Q: What does DFT (PBE) give for tetragonal Zr₂CN (P4/mmm, #123) (remark: doubtful: it includes the strain energy of another functional's geometry)?
A: The ΔH_mix relative to ZrN (Fm3̄m) and ZrC (Fm3̄m) is -48.61 meV/atom.

Q: What does HSE06+D3(BJ) give for monoclinic Ge₅SiN₈ (Pm, #6)?
A: The theoretical maximum bandgap in the neighbourhood of the Fermi energy is 4.134 eV and the theoretical energy separation between the highest filled and lowest empty states is 4.134 eV.

Task: estimate the DFT (PBE) result for the Ga_{P}× defect (site 2 of 6) in trigonal AlGa₅P₆ (P3m1, #156) (supercell size: 36 atoms) (remark: doubtful).
Answer: net magnetic moment of the simulation cell (spin only) 0.118 μB and maximum local spin moment 0.009 μB

Task: estimate the DFT (PBE) result for a (110) slab of zinc-blende aluminum arsenide (F4̄3m, #216) (16.2 Å slab).
Answer: theoretical band gap 1.02 eV
Experimentally, bulk AlAs (F-43m) has a band gap of 2.16 eV.

Task: estimate the DFT (PBEsol) result for the N_{O} defect in cubic argentous oxide (1 of 8 replaced).
Answer: a-axis length 4.689 Å, average distance from the dopant site to its 4 nearest neighbors 1.977 Å and atomic volume change ΔΩ/Ω_0 -0.943 %

Q: What does PBE+D2 give for the V_{Mo}× defect (site 2 of 4) in trigonal Mo₄SSe₇ (P3m1, #156) (supercell size: 36 atoms) (remark: doubtful: the moment doesn't fit the electron count, so bands are partly filled on this k-mesh)?
A: The net magnetic moment of the simulation cell (spin only) is 0.749 μB and the maximum local spin moment is 0.097 μB.

Q: What does DFT (PBEsol) give for Bi2Se2IBr (Pmn21) (remark: doubtful: the cell and its end members may not have kept one structure)?
A: The ΔH_mix relative to BiSeI (Pnma) and BiSeBr (Pnma) is 3.249 meV/atom.

Q: What does vdW-DF-cx give for hexagonal CuBa (P6₃/mmc, #194) (remark: doubtful: the average over energy may be far from the value at the Fermi level itself, and can even change the other way)?
A: The D(E) averaged from about 0.4 eV below to about 0.4 eV above E_F is 0.655 states/eV per atom.

Q: What does PBE+D3(BJ) give for monoclinic ZrHfS₄ (P2/m, #10)?
A: The ΔE_f is -1.68 eV/atom.

Task: estimate the DFT (PBE) result for cubic Li₄BrCl₃ (Pm3̄m, #221).
Answer: K_0 31 GPa

Task: estimate the DFT (PBE) result for a sheet of Sn2H (with Cl for the outermost H).
Answer: avg. NN distance r_NN 2.524 Å, height difference Δz between the highest and lowest atoms 11.04 Å and distance from a substituted site to the nearest host atom in the film 2.353 Å

Task: estimate the DFT (r2SCAN) result for tetragonal ZrHfGe₂O₈ (I4̄, #82).
Answer: VRH shear modulus G 101.3 GPa, Young's modulus (Voigt–Reuss–Hill average) 265.5 GPa, elastic stiffness c11 431.7 GPa, elastic stiffness c12 181.4 GPa, elastic stiffness c13 142.2 GPa and elastic stiffness c33 331.4 GPa

Q: What does PBE+D3 give for Si4C3Ge (Cm)?
A: The D(E) averaged from about 0.2 eV below to about 0.2 eV above E_F is 0.138 states/eV per atom.

Q: What does optB88-vdW give for a 2D form of 1T-titanium diselenide (1L nanosheet)?
A: The D(E) averaged from about 0.2 eV below to about 0.2 eV above E_F is 0.283 states/eV per atom.

Task: estimate the PET-OMAD-S (machine-learned potential) result for a (110) slab of CaF2-type platinum dialuminide (10.4 Å slab).
Answer: surface energy γ 1.45 J/m2

Q: What does rVV10 give for orthorhombic Ge₂NBr (Pmn2₁, #31)?
A: The m_e* is 0.44 m_e.